{"formula": "calcium zinc antimonide (CaZn2Sb2)", "sg": "P-3m1", "case": "-1.5% (0001) biaxial strain", "xc": "DFT-LDA", "volume [A^3/atom]": 23.5, "measured": "unstrained CaZn2Sb2 (P-3m1): volume = 25.50 Å³/atom (diffraction)"}
{"formula": "wurtzite Si0.5Ge0.5", "case": "+2.4% (10-10) biaxial strain", "xc": "GGA-PBE", "volume [A^3/atom]": 23.0}